DFT-r2SCAN gives AlFe3Sc2 [No. 194] a computed energy gap of 0.0 eV.
Experimentally, HgCl2 (Pnma) has an optical gap of 4.45 eV (300 K, optical absorption edge). DD-r2SCANH with spin-orbit coupling predicts that HgCl2 [Pnma] has a computed energy gap of 5.3 eV.
DFT-HSE06 predicts that ZrNiS2 [No. 156] has a computed energy gap of 0.5 eV.
r2SCAN+U predicts that FeCuLi2O4 [No. 119] has a computed energy gap of 0.7 eV.
DFT-r2SCAN gives BaLa2ZnS5 [I4/mcm] a computed energy gap of 1.9 eV.
DFT-r2SCAN predicts that ordered NiSe0.5S0.5 [No. 115] has a computed energy gap of 0.0 eV.
DFT-HSE06 gives VLiCs2F6 [No. 139] a computed energy gap of 3.6 eV.
DFT-HSE06 predicts that PbB2O3F2 [No. 157] has a computed energy gap of 6.8 eV.
DFT-HSE06 gives SrBiO2Br [Cmcm] a computed energy gap of 4.2 eV.
DFT-HSE06 predicts that SbAsF8 [No. 1] has a computed energy gap of 6.0 eV.
GW (G0W0 from r2SCAN) predicts that Rb2Ni3S4 [Fmmm] has a computed energy gap of 1.6 eV.
DFT-r2SCAN gives Sm3K2H3S4 [No. 164] (remark: 4f levels left out) a computed energy gap of 1.7 eV.
DFT-HSE06 gives NaBeAs [P4/nmm] a computed energy gap of 2.0 eV.
DD-r2SCANH with spin-orbit coupling predicts that NaBeAsO4 [Cc] has a computed energy gap of 8.6 eV.
DFT-HSE06 gives IrGe3BAs4 [P1] a computed energy gap of 1.7 eV.
DFT-HSE06 gives Zn3H2Cl4 [No. 43] a computed energy gap of 5.9 eV.